How well do first-principles methods describe CrTa2O6 (P21/c)?

### Curie-Weiss temperature
| source | value | notes |
|---|---|---|
| r2SCAN+U | 12 K | calculated |
| expt. | -30 K | from the magnetic susceptibility, on a powder |

### Volume
| source | value | notes |
|---|---|---|
| r2SCAN+U | 11.62 Å³/atom | calculated |
| r2SCAN+U+rVV10 | 11.5 Å³/atom | calculated |
| expt. | 11.64 Å³/atom | diffraction |

### Néel temperature
| source | value | notes |
|---|---|---|
| r2SCAN+U | 29 K | calculated |
| expt. | 10.3 K | by neutron diffraction, on a powder |